Computed values

| compound | space group | case | theory | remark | result | experiment |
|---|---|---|---|---|---|---|
| ScNb3Zr2 | P-62m, hexagonal | - | MS-B86bl | doubtful: it includes the strain energy of another functional's geometry | ΔEf 0.25 eV per atom | - |
| CaLaPt4 | F-43m, cubic | - | MACE-MPA-0 (machine-learned potential) | - | vL (polycrystal) 3.823 km/s; transverse sound velocity vt of the polycrystalline aggregate 1.917 km/s; Debye temperature from elastic constants 236.8 K | - |
| RbCsPdC2 | P3m1, trigonal | - | TASK | - | electron effective mass 0.53 m₀ | - |
| YScCd | I4mm, tetragonal | - | r²SCAN | doubtful | room-temperature resistivity 132.0 uOhm cm | - |
| Fe5NiGa2 | I4/mmm, tetragonal | - | r²SCAN | - | near-Fermi-level density of states (DOS, window half-width ≈ 0.4 eV) 0.539 states/eV per atom; spin polarization near the Fermi level -47.53 %; highest Γ-point phonon frequency of the simulation cell 306.6 1/cm; largest local magnetic moment (spin contribution) 2.698 μB | - |
| BaOBr | C2/m, monoclinic | - | HSE06+D3 | - | mean bond length between the Ba site and its 4 nearest neighbours 2.815 angstrom | - |
| ordered Ga0.2Al0.8As | I-4m2, tetragonal | - | r²SCAN | - | calculated bandgap energy 1.78 eV | - |
| WO3 | Pbcm, orthorhombic | +1.5% [100] uniaxial strain | PBEsol | - | volume 14.0 Å³ per atom | unstrained WO3 (P21/c): volume = 13.22 Å³/atom (diffraction) |
| ordered Al2Se1.5S1.5 | Cm, monoclinic | - | r²SCAN0 | - | calculated bandgap energy 3.27 eV | - |
| Ra2ZrSnO6 | Fm-3m, cubic | ε_biax = +2% in the (001) plane, all other strains zero | PET-MAD-S 1.6 (machine-learned potential) | - | strain energy 12.55 meV/atom; average in-plane stress (tensile positive) 6.358 GPa | - |
| SiCl4 | I-42m, tetragonal | cell parameters taken from SiBr4 | r²SCAN+D3(BJ) | - | lowest ω_opt(Γ) (< 0 if imaginary) 31.42 1/cm | - |
| stannite Cu2CdGeS4 | - | - | PBEsol+D3 | - | calculated direct band gap 0.321 eV | Cu2CdGeS4 (orthorhombic wurtzite-like, Pmn21): band gap = 2.05 eV (quoted from earlier experiment) |